Simulation summary

orthorhombic Ti₂IrZn₅ (Pbam) was studied in r²SCAN, where its formation energy equals -0.32 eV/atom. Within r²SCAN+rVV10, LiAlPo2 (I-42d) is found to have a formation energy of -0.55 eV/atom. Within r²SCAN+rVV10, monoclinic Rb₂KNpCl₈ (P2/m) is found to have a formation energy of -2.05 eV/atom. orthorhombic La₂YMnS₅ (Cmc2₁) was studied in r²SCAN, where its formation energy equals -2.16 eV/atom. Within r²SCAN+rVV10, rhombohedral MnGaCr₂Te₆ (R3) is found to have a formation energy of -0.35 eV/atom. Within r²SCAN, orthorhombic WCo₆Al₅ (Cmmm) is found to have a formation energy of -0.42 eV/atom. Within r²SCAN, YAl2 (Fd-3m) is found to have a formation energy of -0.58 eV/atom. Experimentally, it has a formation enthalpy of -160 kJ/mol (give or take 0.026, at 298 K, by high-temperature Calvet calorimetry). Within r²SCAN+U, rhombohedral HgIn₂NpBr₆ (R3) is found to have a formation energy of -1.09 eV/atom. hexagonal Hf₃Mo₃As₂P (P6̄2m) was studied in r²SCAN, where its formation energy equals -0.88 eV/atom. monoclinic Sr₈Ru₃N₈ (C2/m) was studied in r²SCAN, where its formation energy equals -0.69 eV/atom. MnO(OH) (Pnma) was studied in r²SCAN+U, where its formation energy equals -1.69 eV/atom. Experimentally, MnO(OH) (monoclinic, P21/c) has a formation enthalpy of -577 kJ/mol (298 K). Within r²SCAN, cubic Ta₃Ni₂Si (Fd3̄m) is found to have a formation energy of -0.43 eV/atom. Within r²SCAN, monoclinic Mg₈Pt₂Sn (C2/m) is found to have a formation energy of -0.48 eV/atom. CrAu6Al2 (Fmmm) was studied in r²SCAN, where its formation energy equals -0.25 eV/atom. Within r²SCAN, monoclinic Sr₄Au₅Ge₂ (P2/m) is found to have a formation energy of -0.69 eV/atom. CaPtSn2 (P21/m) was studied in r²SCAN, where its formation energy equals -0.73 eV/atom.